Formula  Symmetry  Case  Method  Volume [Å³/atom]  experiment
TiReSi  P6̄2m  -  DFT (r2SCAN)  14  -
Sr₂Au₂ZnSi₅  Amm2  -  DFT (LDA)  19  -
CoNiAgIr  Pmm2  +1% [010] uniaxial strain  MS-PBEl  14  -
ordered Ga₀.₇₅Al₀.₂₅P₀.₂₅As₀.₇₅  P3m1  -  DFT-PBEsol  22  -
MoIr₂CuAl₄  P4mm  -  DFT-PBEsol  14  -
IrPtAl₂  Cmme  -  hybrid DFT (HSE06)  14  -
ZnScAlSe3Te  P1  -  PET-OMAD-S (machine-learned potential)  27  -
Pb3S2Se  C2/c  -0.8% biaxial strain in the (001) plane  hybrid DFT (HSE06)  27  -
Pd₂CoAu  P4/mmm  -  PET-OMat-S (machine-learned potential)  15  -
Sn3As2P  C2/m  -  rVV10  29  -
CdZn₂SSe₂  Imm2  -  DFT (r2SCAN)  23  -
stannite-type Cu₂CdSiTe₄  -  -  SCAN  28  -
Hf₂ZrS₄Te₂  P3m1  -  rVV10  26  -
RhAuAg4  Pmmm  -  DFT (r2SCAN)  17  -
WGe₂  I4/mmm  +1% [110] uniaxial strain  PET-MAD-S 1.6 (machine-learned potential)  15  -
MnFeCo₆B₄  Amm2  -  DFT (r2SCAN)  9  -
TiMo2Se6  P3m1  -  r2SCAN+D3(BJ)  21  -
Ruddlesden-Popper Ba₂ZrO₄  I4/mmm  -  PET-OMat-S (machine-learned potential)  17  volume = 17.16 Å³/atom (diffraction)
Hf₂ZnGa₅  Cmmm  -  HISS+SOC  17  -
ZrTe₂S  P2₁/m  -  DFT (LDA)  25  -
Hf₂ZrVN₂  Pm  -  DFT (r2SCAN)  14  -
Pb2Ti3O8  C2/m  +1.5% biaxial strain in the (010) plane  SevenNet-l3i5 (machine-learned potential)  14  -
Al₂BP₂As  I4̄m2  -  PET-OMat-S (machine-learned potential)  18  -
AgCuZnGeTe₄  I4̄  +1.5% biaxial strain parallel to (001)  DFT (r2SCAN)  29  -